First-principles data

We ran r2SCAN on BaZnO2 in Pna21 (remark: has imaginary modes) and found that its ωLO,max is 596 cm⁻¹.

We ran r2SCAN+U and HSE06 on Ni2FeSbO6 in R3 and found that its static dielectric constant ε0 is 12.6.

We ran r2SCAN with spin–orbit coupling on electrons in BaCu2SnS4 in P3_121 (remark: The undoped crystal's own electrons and holes change the coefficient by 10 μV/K or more up to 10¹⁸ per cm³ at 900 K, and the second set's often at heavier doping and lower temperature too. Those values hang on the gap, and on giving electrons and holes the same relaxation time. r2SCAN usually makes a gap too narrow. HSE06 gives these bands a gap of 1.60 eV) and found that its S at carrier concentration 1e+18 cm⁻³ and T = 900 K is -386 uV/K, its S at carrier concentration 1e+19 cm⁻³ and T = 900 K is -238 uV/K and its S at carrier concentration 1e+20 cm⁻³ and T = 900 K is -95 uV/K.

We ran r2SCAN+rVV10 on LaScTe3 in Pnma (remark: without LO-TO splitting) and found that its highest phonon wavenumber at q = 0 (without LO–TO splitting) is 237 cm⁻¹.

We ran HSE06 with spin–orbit coupling on electrons in Ca3(AsO4)2 in R-3m and found that its maximum power factor divided by relaxation time at 300 K is 2.7 ×10¹⁰ W/(m K² s), its maximum power factor divided by relaxation time at 600 K is 7.5 ×10¹⁰ W/(m K² s) and its maximum power factor divided by relaxation time at 900 K is 13 ×10¹⁰ W/(m K² s).

We ran HSE06 with spin–orbit coupling on holes in MgZnTe2 in R3m and found that its S at carrier concentration 1e+18 cm⁻³ and T = 900 K is 645 uV/K, its S at carrier concentration 1e+19 cm⁻³ and T = 900 K is 447 uV/K, its S at carrier concentration 1e+20 cm⁻³ and T = 900 K is 256 uV/K and its S at carrier concentration 1e+21 cm⁻³ and T = 900 K is 99 uV/K.

We ran r2SCAN+rVV10 on TlHgAsS3 in Cmce and found that its √⟨u_a²⟩ of Tl at 298 K is 0.184 angstrom, its b-axis RMS displacement of Tl at 298 K is 0.155 angstrom, its u_rms of Tl along c at 298 K is 0.182 angstrom, its √⟨u_a²⟩ of Hg at 298 K is 0.175 angstrom, its b-axis RMS displacement of Hg at 298 K is 0.195 angstrom and its u_rms of Hg along c at 298 K is 0.151 angstrom.

When Sr4As2O in I4/mmm is calculated with r2SCAN+rVV10, the one-dimensional r.m.s. amplitude of vibration of strontium atoms at 298 K is 0.116 angstrom, the one-dimensional r.m.s. amplitude of vibration of arsenic atoms at 298 K is 0.104 angstrom and the one-dimensional r.m.s. amplitude of vibration of oxygen atoms at 298 K is 0.176 angstrom.

We ran r2SCAN+U on LiV(PO4)F in P-1 and found that its √⟨u_a²⟩ of Li at 298 K is 0.123 angstrom, its b-axis RMS displacement of Li at 298 K is 0.115 angstrom, its u_rms of Li along c at 298 K is 0.177 angstrom, its √⟨u_a²⟩ of V at 298 K is 0.068 angstrom, its b-axis RMS displacement of V at 298 K is 0.062 angstrom and its u_rms of V along c at 298 K is 0.066 angstrom.

When La3Ga5SnO14 in P321 is calculated with r2SCAN, the volume is 13.3 Å^3/atom. In the lab, it shows a volume of 13.19 Å³/atom (diffraction).

We ran r2SCAN on rhombohedral CaUO4 and found that its phonon free energy at 50 K is 63 meV/atom, its phonon free energy at 100 K is 61 meV/atom, its phonon free energy at 200 K is 53 meV/atom, its phonon free energy at 298 K is 36 meV/atom, its phonon free energy at 600 K is -51 meV/atom and its phonon free energy at 1000 K is -222 meV/atom.

When Dy2NiAs2 in P6_3/mmc is calculated with HSE06, the intrinsic Seebeck coefficient along the a axis at 300 K is -10 uV/K, the intrinsic Seebeck coefficient along the a axis at 600 K is -18 uV/K, the intrinsic Seebeck coefficient along the a axis at 900 K is -20 uV/K, the intrinsic Seebeck coefficient along the c axis at 300 K is -13 uV/K, the intrinsic Seebeck coefficient along the c axis at 600 K is -31 uV/K and the intrinsic Seebeck coefficient along the c axis at 900 K is -49 uV/K.

We ran r2SCAN on Dy2O2S in P-3m1 and found that its one-dimensional r.m.s. amplitude of vibration of dysprosium atoms at 298 K is 0.062 angstrom, its one-dimensional r.m.s. amplitude of vibration of oxygen atoms at 298 K is 0.072 angstrom and its one-dimensional r.m.s. amplitude of vibration of sulfur atoms at 298 K is 0.072 angstrom.

We ran r2SCAN on Ca2LaVN4 in Pmn2_1 (remark: signs depend on the cell's orientation) and found that its ionic part of the EO coefficient r33 is -4.69 pm/V, its ionic part of the EO coefficient r23 is 1.25 pm/V, its ionic part of the EO coefficient r13 is 0.96 pm/V, its ionic part of the EO coefficient r51 is 0.27 pm/V and its ionic part of the EO coefficient r42 is 0.07 pm/V.

We ran r2SCAN with spin–orbit coupling on electrons in rock-salt CaSe in Fm-3m and found that its maximum power factor divided by relaxation time at 300 K is 11 ×10¹⁰ W/(m K² s), its maximum power factor divided by relaxation time at 600 K is 30 ×10¹⁰ W/(m K² s) and its maximum power factor divided by relaxation time at 900 K is 53 ×10¹⁰ W/(m K² s).

When RbSm3F10 in Fm-3m is calculated with r2SCAN, the gravimetric heat capacity at constant volume (298 K) is 0.425 J g⁻¹ K⁻¹.